Calculated properties

PBE run on Zn3Cd2O5 [#160], Al-for-Zn substitution (site 1 of 3), 1 of 9 replaced finished: energy of substitution = -3.3 eV
PBEsol run on Pt2GeSi [#51], neutral vacancy on the Pt sublattice (next to 2 Ge and 4 Si), 32 atoms per supercell finished: mean radial displacement of the defect's first coordination shell (positive outward) = -0.035 Å, maximum atomic displacement in the host lattice = 0.166 Å
LDA run on VNbO4 [#22] finished: ρ = 4.953 g/cc, mean nearest-neighbor separation = 1.955 Å, mean interatomic distance between niobium and its 6 nearest neighbouring atoms = 1.972 Å, mean interatomic distance between vanadium and its 6 nearest neighbouring atoms = 1.963 Å
PBE run on B2 NiAl(110), thickness t = 4.1 Å finished: electron work function = 4.8 eV [experiment: work function 4.81 eV (CsCl structure (B2), (110) face, photoemission low-energy cutoff)]
r2SCAN run on hexagonal Y2O3 [#164], neutral H interstitial, supercell of 30 atoms, under oxygen-rich conditions (remark: doubtful: it includes the strain energy of another functional's geometry) finished: formation energy = 3.1 eV
PBE+D3(BJ) run on Mo4S3Se4Te [#6], As-for-Se substitution (site 4 of 4), 1 of 8 replaced finished: energy of substitution = 1.4 eV
SevenNet-l3i5 (machine-learned potential) run on Hf3TiO8 [I-42m] finished: volume per atom = 11 Å^3/atom
HSE06 run on Nb2AlLaO8 [#8] finished: calculated electronic band gap = 4.5 eV
AM05 run on wurtzite BeO(10-10), thickness t = 9.3 Å (remark: doubtful: it includes the strain energy of another functional's geometry) finished: surface formation energy = 2.0 J/m²
PBEsol run on BiY3O4Cl4, 2D form (remark: doubtful: the cell and its end members may not have kept one structure) finished: enthalpy of mixing from the two-dimensional end members BiOCl and YOCl of the same structure type = 8.338 meV/atom
r2SCAN run on antifluorite Rb2S(111) [#225], thickness t = 13.6 Å finished: E_vac − E_CBM = 0.8 eV
PBE+D3(BJ) run on SnGeBi3SbTe8 [#8] finished: mean interatomic distance between bismuth and its 6 nearest neighbouring atoms = 3.144 Å, mean interatomic distance between antimony and its 6 nearest neighbouring atoms = 3.111 Å
AM05 run on LiAlH4 [P-43m], (110) surface, 14.2 Å film finished: valence band maximum below the vacuum level = 6.6 eV
PET-MAD-S 1.6 (machine-learned potential) run on Al3CuAg [#156] finished: stiffness matrix element C44 = 32.58 GPa
PBEsol run on VTa [#221] finished: volume per atom = 15 Å^3/atom
LAK run on Al5GaN6 [#8], Ge-for-Al substitution (site 2 of 5), 1 of 10 replaced (remark: doubtful: it includes the strain energy of another functional's geometry) finished: energy of substitution = 5.4 eV
PBE run on SnGe3 [#115] finished: volume per atom = 27 Å^3/atom
SevenNet-l3i5 (machine-learned potential) run on TiHfSrBaO6 [#216], neutral vacancy on the Ba sublattice, 40-atom simulation cell, with respect to the elemental phases finished: formation energy = 8.0 eV
PW91 run on Li4Ti3Zr [#107] finished: aggregate compressional wave velocity V_P = 4.511 km s⁻¹, transverse elastic wave velocity in the polycrystal = 2.470 km s⁻¹, θ_D from the mean sound velocity = 306.7 K
PBE run on Al4GaAs5 [#44], neutral vacancy on the Al sublattice (site 1 of 2), 30 atoms per supercell finished: mean radial displacement of the defect's first coordination shell (positive outward) = -0.180 Å, maximum atomic displacement in the host lattice = 0.255 Å
LDA run on Zr2GeSiO8 [#82], Y-for-Zr substitution (site 1 of 2), 1 of 4 replaced (remark: doubtful: it includes the strain energy of another functional's geometry) finished: energy of substitution = 2.2 eV
r2SCAN run on Ta3Hf2C5(010) [#71], thickness t = 9.0 Å finished: D(E) averaged from about 0.2 eV below to about 0.2 eV above E_F = 0.209 states/eV per atom
PBEsol run on Al2TaTi [#65], Zr-for-Ta substitution, 1 of 9 replaced finished: D(E) averaged from about 0.4 eV below to about 0.4 eV above E_F = 0.640 states/eV per atom
rigid-ion Morse (force field) run on Sn2TiZrBa4O12 [#139] finished: shear modulus (VRH average) = 91.87 GPa, VRH Young's modulus = 231.6 GPa, maximum zone-centre phonon frequency ω_max of the modelled cell = 825.8 1/cm, mixing enthalpy with respect to P4/mmm Ba2TiSnO6 and P4/mmm Ba2ZrSnO6 = -4.483 meV/atom
LDA run on BiBaO2Cl [#63] finished: volume per atom = 20 Å^3/atom
PBE run on GeSiO4 [Cmmm], (010) surface, 6.1 Å film (remark: doubtful: it includes the strain energy of another functional's geometry) finished: surface formation energy = 0.7 J/m²
r2SCAN run on In3P2As(100) [#44], thickness t = 6.3 Å finished: calculated electronic band gap = 0.9 eV
rev-vdW-DF2 run on Ge4SSe3 [#6] finished: shear modulus (VRH average) = 19.66 GPa, VRH Young's modulus = 48.11 GPa, polycrystalline Poisson's ratio ν (Hill average) = 0.224
PBEsol run on NiPtSi2 [#99], neutral vacancy on the Si sublattice (next to 2 Ni, 4 Pt and 4 Si), 32 atoms per supercell finished: mean radial displacement of the defect's first coordination shell (positive outward) = -0.046 Å, maximum atomic displacement in the host lattice = 0.194 Å
PBEsol run on GeSb2Te4, neutral vacancy on the Sb sublattice (site 2 of 2) in a sheet, 28 atoms per supercell finished: electron work function = 5.2 eV
HSE06@PBE run on AlInAsP(11-20) [#156], thickness t = 6.2 Å finished: calculated direct gap E_g,dir = 2.119 eV
r2SCAN run on Ge2SbAsTe5 [P3m1], In substituting for Ge (site 2 of 2), 1 in 8 (remark: doubtful: it includes the strain energy of another functional's geometry) finished: energy of substitution = -0.6 eV